Q: What does vdW-DF-C09 give for C10HgMn2O10 in #2?
A: The mean atomic volume is 13.9 A^3/atom.
When C10HgMn2O10 (P-1) is measured, the volume is 16.19 Å³/atom (diffraction).